Computed values

Calculations on gallium vanadium oxide (GaVO$_4$) (Fd$\bar{3}$m) with DFT (r2SCAN) yield a formation energy per atom of -2.2 eV per atom.
With DFT (r2SCAN), we obtain for Hf$_5$CoIn$_3$ intermetallic (P6$_3$/mcm) a max. atomic moment of 1.00 μ_B, a saturation magnetic polarisation J$_s$ of 0.06 T, a magnitude of the spin polarization at the Fermi level of 8 % and an energy of the lowest non-ferromagnetic order relative to the ferromagnetic state of 1 meV per magnetic atom.
With DFT (r2SCAN), we obtain for Ba$_5$Te$_3$F$_4$ (P4/mmm) a calculated density of 5.49 g/cm3, a formation energy with respect to competing phases of 30 meV atom⁻¹ and a cohesion energy of 4.84 eV per atom.
With r2SCAN+rVV10, we obtain for HgAuTeI (Pbcm) a calculated density of 8.14 g/cm3 and a cohesion energy of 2.27 eV per atom.
Calculations on cesium potassium mercury chloride (CsKHg$_2$Cl$_6$) (I422) with HSEsol yield a volume per atom of 30 Å3/atom.
As measured, SrCaSn (Pnma) has a volume of 35.12 Å³/atom (diffraction). With hybrid DFT (HSE06), we obtain for SrCaSn intermetallic (Pnma) a volume per atom of 35 Å3/atom.
With the Bethe-Salpeter equation (on r2SCAN's bands, from HSE06's gap), we obtain for Fr3Bi2Cl9 (R3m) (gap: HSE06) an energy of the lowest optically active exciton (with E$_g$ from HSE06) of 3.69 eV.
Calculations on SF$_2$ (P2$_1$) with r2SCAN+D4 yield a calculated density of 2.43 g/cm3 and a formation energy with respect to competing phases of 336 meV atom⁻¹.
Calculations on KLa(CO3)2 (Pmc21) with DFT (PBE) yield a volume per atom of 15 Å3/atom.
With DFT (PBE), we obtain for KAu$_2$ intermetallic (Fd$\bar{3}$m) a calculated density of 10.28 g/cm3, a formation energy with respect to competing phases of 17 meV atom⁻¹, a cohesion energy of 2.62 eV per atom and an electronic DOS g(E$_F$) of 0.30 per eV per atom.
Calculations on cesium lithium thallium fluoride (CsLiTl$_2$F$_6$) (F$\bar{4}$3m) with DFT (r2SCAN) yield a total magnetic moment per atom of 0.0 μB/atom.
Calculations on SrAcVTcO$_6$ (C2/m) with DFT (r2SCAN) yield a volume per atom of 12 Å3/atom.